First-principles data

We ran LDA on Au5Zn4Ge (space group P4/mmm) (at 16 GPa) and found that its computed band gap E$_g$ is 0.0 eV.
When naphthalene (C$_{10}$H$_8$) (under 1 GPa) is calculated with HSE06+D3, the computed band gap E$_g$ is 3.9 eV. In the lab, C10H8 (P21/c) at ambient pressure shows an optical gap of 3.9 eV (lowest singlet exciton).